DFT results

Q: What does r²SCAN give for SrC2-II [C2/c, No. 15]?
A: The volume per atom is 19 Å3/atom.
Measurements on it find a volume of 19.25 Å³/atom (diffraction).

Task: estimate the r2SCAN+SOC result for ordered NbGe0.75Sn0.25 [Pm, No. 6].
Answer: volume per atom 19 Å3/atom

Q: What does r²SCAN give for CsHSe [Ama2]?
A: The volume per atom is 34 Å3/atom.

Task: estimate the r²SCAN result for TiSiO4 [P63mc, No. 186].
Answer: volume per atom 20 Å3/atom

Task: estimate the r2SCAN+D3(BJ) result for ZrTe2 [R-3m].
Answer: volume per atom 32 Å3/atom

Q: What does mBEEF give for MgZrPtAg [F-43m, No. 216]?
A: The volume per atom is 18 Å3/atom.

Q: What does SOGGA give for Zn2Al [Cmcm, No. 63]?
A: The volume per atom is 15 Å3/atom.

Task: estimate the GGA-PBEsol result for WRuCoNi [Pmmm, No. 47] (+2% equibiaxial strain in (001)).
Answer: volume per atom 13 Å3/atom

Q: What does PET-OMat-S (machine-learned potential) give for NaInGa2S4 [I4/m, No. 87]?
A: The volume per atom is 25 Å3/atom.

Q: What does HSE12s give for Y3SbAsSe [C2, No. 5]?
A: The volume per atom is 26 Å3/atom.

Task: estimate the rev-vdW-DF2 result for ordered Sn0.5Ge0.5S0.25Te0.5Se0.25 [Pm, No. 6].
Answer: volume per atom 29 Å3/atom

Q: What does GFN1-xTB (tight binding) give for Pb3HgTe4 [C2/m, No. 12]?
A: The volume per atom is 29 Å3/atom.

Q: What does rVV10 give for MoOBr2I2 [C2/m]?
A: The volume per atom is 28 Å3/atom.

Task: estimate the SevenNet-l3i5 (machine-learned potential) result for Hg5SSeTe3 [R3m] (-1% uniaxial strain along [0001]).
Answer: volume per atom 34 Å3/atom

Task: estimate the r2SCAN+rVV10 result for Ti2NbV2Fe [C2/m, No. 12].
Answer: volume per atom 15 Å3/atom

Task: estimate the r²SCAN result for CrB-type YGe [Cmcm] (+0.8% biaxial strain in the (001) plane).
Answer: volume per atom 23 Å3/atom

Task: estimate the SOGGA result for BaRh6Si4 [P-6m2].
Answer: volume per atom 15 Å3/atom

Q: What does r²SCAN give for Cs2TaSI5 [I4mm, No. 107]?
A: The volume per atom is 43 Å3/atom.

Task: estimate the GGA-PBEsol result for BaCdSn2Se4 [C2/m].
Answer: volume per atom 28 Å3/atom

Q: What does GGA-PBEsol give for TiSi3C4 [Amm2, No. 38] (+1% equibiaxial strain in (001))?
A: The volume per atom is 11 Å3/atom.

Task: estimate the PET-OMat-S (machine-learned potential) result for CuTl3As2Se2 [P-4m2, No. 115].
Answer: volume per atom 29 Å3/atom

Task: estimate the r2SCAN+D3(BJ) result for CaN2Cl2 [C2/m, No. 12] (+2.4% equibiaxial strain in (001)).
Answer: volume per atom 26 Å3/atom

Task: estimate the r2SCAN+D3(BJ) result for Hg2SbI2 [P-1, No. 2].
Answer: volume per atom 36 Å3/atom

Task: estimate the OFR2 result for BaAgO2 [P4/mmm, No. 123].
Answer: volume per atom 16 Å3/atom

Task: estimate the SCAN+rVV10 result for BaAuInGe2 [I-4m2, No. 119].
Answer: volume per atom 24 Å3/atom

Task: estimate the HSE06 result for RaAlInTe4 [I222, No. 23] (uniaxially strained by -2.4% along [100]).
Answer: volume per atom 38 Å3/atom

Q: What does r²SCAN give for Lu2ScF9 [R-3, No. 148]?
A: The volume per atom is 13 Å3/atom.

Q: What does EAM (force field) give for W5Cu [Cmmm, No. 65]?
A: The volume per atom is 16 Å3/atom.

Task: estimate the GGA-PBEsol result for tetragonal PdO [P42/mmc] (+3% uniaxial strain along [001]).
Answer: volume per atom 12 Å3/atom
As measured, unstrained PdO (P42/mmc) has a volume of 12.23 Å³/atom (diffraction).

Q: What does AM05 give for MgCd2S2Te [P3m1, No. 156] (at 1.5 gigapascals)?
A: The volume per atom is 27 Å3/atom.

Task: estimate the GGA-PBEsol result for Zn4Hg2Se4TeS [Cm, No. 8].
Answer: volume per atom 25 Å3/atom

Q: What does r²SCAN give for Nb7Au [P4/mmm, No. 123]?
A: The volume per atom is 18 Å3/atom.